{"compound": "AlBP2", "space_group": "P3m1, trigonal", "system": "biaxial ε_∥ = -0.5%, (11-20) plane", "method": "PBE", "direction-averaged hole mass m_h (harmonic mean) [m_0]": 0.415, "energy difference ΔE with respect to the unstrained lattice [meV/atom]": 0.697, "average in-plane stress (σ_xx + σ_yy)/2 (tensile > 0) [GPa]": -1.345}
{"compound": "cubic Li3Sb", "system": "-1.5% axial strain in the [111] direction", "method": "PBEsol+D3(BJ)", "energy difference ΔE with respect to the unstrained lattice [meV/atom]": 1.412, "longitudinal stress in uniaxial tension (+) or compression (−) [GPa]": -1.901}
{"compound": "WMoC2", "space_group": "Imm2", "method": "PBE", "heat of formation [eV/atom]": -0.21}
{"compound": "antiperovskite Sc3AlC", "space_group": "Pm-3m", "method": "r2SCAN", "remark": "doubtful", "DOS within ~0.2 eV of E_F [states/eV per atom]": 0.133}
{"compound": "body-centered cubic Na", "system": "+4.5% shear, axes [110] and [001]", "method": "PBEsol", "remark": "doubtful", "average distance from each atom to its closest neighbor [Å]": 3.537, "minimum first-shell distance around Na [Å]": 3.537, "d_max from Na to its first coordination shell [Å]": 3.690}
{"compound": "ordered AlSb0.25As0.75", "space_group": "P-43m, cubic", "method": "LDA", "K_0 [GPa]": 69}
{"compound": "MgHgS2", "space_group": "P-4m2", "method": "PET-OMAD-S (machine-learned potential)", "remark": "without LO-TO splitting", "top zone-centre optical mode [cm-1]": 346}
{"compound": "ordered K0.75Li0.25", "space_group": "Fm-3m, cubic", "method": "PBEsol", "DOS within ~0.4 eV of E_F [states/eV per atom]": 0.683, "Hill-averaged shear modulus G_H [GPa]": 1.61, "Hill Young's modulus E_H [GPa]": 4.34, "highest Gamma-point phonon wavenumber of the calculated cell [cm-1]": 126.4, "alloy formation energy referenced to the Im-3m phases of potassium and lithium [meV/atom]": 96.79, "ν (Hill average)": 0.347}
{"compound": "perovskite MgKF3", "system": "at 9 GPa", "method": "PBEsol", "average volume per atom [Å³/atom]": 11.5, "observed": "MgKF3 (Pm-3m) at ambient pressure: volume 12.67 Å³/atom (diffraction)"}
{"compound": "AlYScN3", "space_group": "P3m1, trigonal", "method": "PET-OMAD-S (machine-learned potential)", "heat of formation [eV/atom]": -1.64}
{"compound": "AlB2-type MoB2", "method": "r2SCAN+SOC", "average volume per atom [Å³/atom]": 8.7, "observed": "volume 8.27 Å³/atom (diffraction)"}
{"compound": "InSb", "method": "PBE", "average volume per atom [Å³/atom]": 36.5, "observed": "volume 33.98 Å³/atom (diffraction)"}